When VRuIr2O8 in Immm, No. 71 is calculated with PBEsol, the calculated E_gap is 0.0 eV.

When antiferrodistortive SrTiO3 (strained +2.4% in shear between [110] and [001]) is calculated with DD-RSH-CAM, the calculated E_gap is 4.4 eV. Experiment gives unstrained SrTiO3 (perovskite, I4/mcm) a band gap of 3.26 eV (single crystal, 3 K, optical absorption).

We ran HSEsol on SrMg2Bi2 in P-3m1, No. 164 and found that its calculated E_gap is 1.0 eV.

When Li2BeSiSe4 in I-4, No. 82 is calculated with r2SCAN, the calculated E_gap is 3.1 eV.

We ran PBEsol on Sn2Pb3Si3 in Cmm2, No. 35 (+1% isotropic strain within the (001) plane) and found that its calculated E_gap is 0.0 eV.

We ran OFR2 on Rb2SnH6 in P-3m1, No. 164 (lattice fixed to that of K2SnH6) and found that its calculated E_gap is 1.5 eV.

When V6C3N in R3, No. 146 is calculated with r2SCAN, the calculated E_gap is 0.0 eV.

We ran HSE06 on CsI2 in C2/m, No. 12 (strained +6.75% in shear between [010] and [100]) and found that its calculated E_gap is 2.6 eV.

We ran HSE06+D3 on Br3F in Cmc2_1, No. 36 (at p = 4 GPa) and found that its calculated E_gap is 2.5 eV.

When Ca2BiSbO6 in C2/m is calculated with Hartree-Fock+SOC, the calculated E_gap is 9.9 eV.

When MnVF6 in R-3, No. 148 is calculated with r²SCAN+rVV10, the calculated E_gap is 0.0 eV.

When MgZn3Te4 in P-43m, No. 215 (-1.5% isotropic strain within the (110) plane) is calculated with optB86b-vdW, the calculated E_gap is 1.3 eV. In the lab, unstrained MgZn3Te4 (alloy, F-43m) shows a band gap of 2.4 eV (UV-vis-NIR transmittance).

When GaAl4Sb5 in I-4, No. 82 is calculated with evGW0@r²SCAN, the calculated E_gap is 1.6 eV. In the lab, Al0.8Ga0.2Sb (alloy, F-43m) shows a band gap of 1.49 eV (300 K, cast ingot, p-type 8.6e17 to 2.8e18 cm-3, optical).

We ran HSE06 on Sn2PtSe6 in P-31m, No. 162 (-0.75% isotropic strain within the (0001) plane) and found that its calculated E_gap is 1.6 eV.

When CdS in P4_2/mnm, No. 136 is calculated with HSE06, the calculated E_gap is 2.3 eV. In experiments on CdS (wurtzite, zincblende), the band gap is 2.42 eV (300 K, direct).

When FeGaPb in F-43m, No. 216 is calculated with HSEsol (remark: not the ground state), the calculated E_gap is 0.0 eV.

We ran HISS+SOC on LaAgAl6 in P4/mmm, No. 123 (lattice fixed to that of SrAgAl6) and found that its calculated E_gap is 0.0 eV.

When GdAgO in P4/nmm is calculated with HSE06, the calculated E_gap is 0.0 eV.

We ran r2SCAN on Cs2MoOBr5 in I4mm, No. 107 (lattice fixed to that of Cs2MoOCl5) and found that its calculated E_gap is 1.2 eV.

We ran r2SCAN on K2HfH6 in P-62m, No. 189 (+1% isotropic strain within the (0001) plane) and found that its calculated E_gap is 4.3 eV.

We ran HSE06 on ZnMnF6 in R-3, No. 148 (lattice fixed to that of ZnIrF6) and found that its calculated E_gap is 4.7 eV.

When InAl2P3 in Cc, No. 9 is calculated with HSE06, the calculated E_gap is 2.3 eV.

When K2GaCoO4 in Pm is calculated with HSE06, the calculated E_gap is 4.0 eV.

We ran SCAN0 on CsRbHOF in Cm, No. 8 and found that its calculated E_gap is 5.7 eV.

We ran PBEsol on V5Ge in Cmmm, No. 65 (lattice fixed to that of Nb5Ge) and found that its calculated E_gap is 0.0 eV.

We ran DSH on SnSi4O9 in C2, No. 5 and found that its calculated E_gap is 5.8 eV.

We ran r²SCAN+D3(BJ)-ATM on BeCd3Se2Te2 in Fmm2, No. 42 and found that its calculated E_gap is 1.4 eV.

When Al4InNPAs3 in Cm (on the lattice of Al4GaNPAs3) is calculated with LC-ωPBE, the calculated E_gap is 5.9 eV.

We ran HSE06 on SrPbTi2SnO8 in Cm, No. 8 (lattice fixed to that of SrCaTi2SnO8) and found that its calculated E_gap is 3.2 eV.

We ran revM06 on Hf2N2S in P-3m1 and found that its calculated E_gap is 3.4 eV.

When AgGaP2Se6 in C2, No. 5 is calculated with DD-r²SCANH, the calculated E_gap is 1.4 eV. As measured, AgGaP2Se6 (β, trigonal) has a band gap of 1.91 eV.

We ran HSE06 on K4SeSO6 in P3m1, No. 156 and found that its calculated E_gap is 5.8 eV.